How well do first-principles methods describe C6H4BrHgNO2 (C2/c)?

Volume. Calculations give 12.21 Å³/atom with r2SCAN+rVV10. Experiment gives 12.73 Å³/atom (293 K, diffraction).